DFT results

* C8PbSi7 [P-4m2]: DD-RSH-CAM calculated E_g (direct) 1.747 eV
* InIrMgZr [F-43m], -1.5% uniaxial strain parallel to [110]: HISS calculated E_g (direct) 1.952 eV
* CdMg7O8 [Pmmm], fixed Mg7ZnO8 cell: DD-r2SCANH calculated E_g (direct) 7.345 eV
* AlAs4In4P [Imm2]: HSEsol calculated E_g (direct) 1.010 eV, reciprocal of the direction-averaged inverse hole effective mass 0.140 m₀, G_Hill 34.31 GPa, modulus of elasticity (Hill average) 88.15 GPa, VRH Poisson's ratio 0.285, empirically estimated Vickers hardness 5.181 GPa
* CaO3Zn2 [P6_3mc]: DD-r2SCANH calculated E_g (direct) 3.959 eV
* As2In5Sb3 [R3m]: r2SCAN0 calculated E_g (direct) 0.602 eV; vs experiment: InAs0.4Sb0.6 (alloy, F-43m): optical gap = 0.1 eV (298 K, approximate composition of gap minimum; may be raised by Moss-Burstein shift, optical absorption)
* Cd2Zn2S3Se [Pm], on the lattice of Mg2Zn2S3Se: HSE06 calculated E_g (direct) 2.577 eV
* zircon-type ScVO4 [I41/amd], at 6 GPa: TASK calculated E_g (direct) 3.489 eV; vs experiment: ScVO4 (I41/amd) at ambient pressure: optical gap = 3.49 eV (77 K, lowest band of the luminescence excitation spectrum)
* Ga3BN2P2 [P-4m2]: HISS calculated E_g (direct) 1.520 eV
* O3PtSr [Imma], (100) biaxial strain, ε = -1%: HSE06 calculated E_g (direct) 1.363 eV, energy relative to the unstrained structure 2.754 meV/atom, mean in-plane stress (negative in compression) -3.644 GPa
* Cd3Mg3S5Te [P3m1]: PBEsol calculated E_g (direct) 0.181 eV
* α-quartz germania, +1.6% uniaxial strain parallel to [1-100]: HSE06 calculated E_g (direct) 5.507 eV; vs experiment: unstrained GeO2 (hexagonal, quartz type, P3121): band gap = 6.6 eV
* Al2SeSn [I-42d], (110) biaxial strain, ε = +2%: PBEsol calculated E_g (direct) 0.740 eV
* Al2N4ScY [P2/m], (001) biaxial strain, ε = +3.6%: evGW0@r2SCAN (remark: doubtful: the result may have an error that comes from the set-up or the analysis) calculated E_g (direct) 2.052 eV
* CsHSe [Pm]: PBE0 calculated E_g (direct) 4.255 eV
* Cu2S2Se2SiZn [Fmm2], (001) biaxial strain, ε = -3%: LDA (VWN) calculated E_g (direct) 0.801 eV
* AgHgInSe3 [Cm]: HSE06 calculated E_g (direct) 0.326 eV
* Al2B2GaN5 [Imm2], pressure: 2 GPa: HSE06 calculated E_g (direct) 4.156 eV
* BaCu2SiS4 [I-42m]: TASK calculated E_g (direct) 2.231 eV
* Ge2MgPb2S5 [R3m], fixed MgPb2Sn2S5 cell: GW (G₀W₀@PBEsol) calculated E_g (direct) 1.174 eV
* Ga3AlPAs3 [R3m], +2.4% biaxial strain in the (11-20) plane, other dimensions held: DD-r2SCANH calculated E_g (direct) 1.408 eV
* C4HgMgN4S4 [I-4], fixed CdHgC4N4S4 cell: DD-RSH-CAM calculated E_g (direct) 5.255 eV
* NOP [I2_12_12_1], -0.8% uniaxial strain parallel to [100]: PBEsol calculated E_g (direct) 5.556 eV
* Cl4Tl2Yb [I4/mmm]: WC calculated E_g (direct) 0.305 eV